Calculated properties

La2MoO6 in P21/c, V substituting for Mo, 1 in 4 by HSE06 hybrid DFT => computed widest gap near the Fermi level 2.429 eV, computed gap between filled and empty levels 1.001 eV, net spin moment of the cell 1 μB, largest spin moment on one atom 0.309 μB; vs measured: undoped La2MoO6 (I-42m): band gap 3.65 eV (powder, absorption edge from reflection spectrum)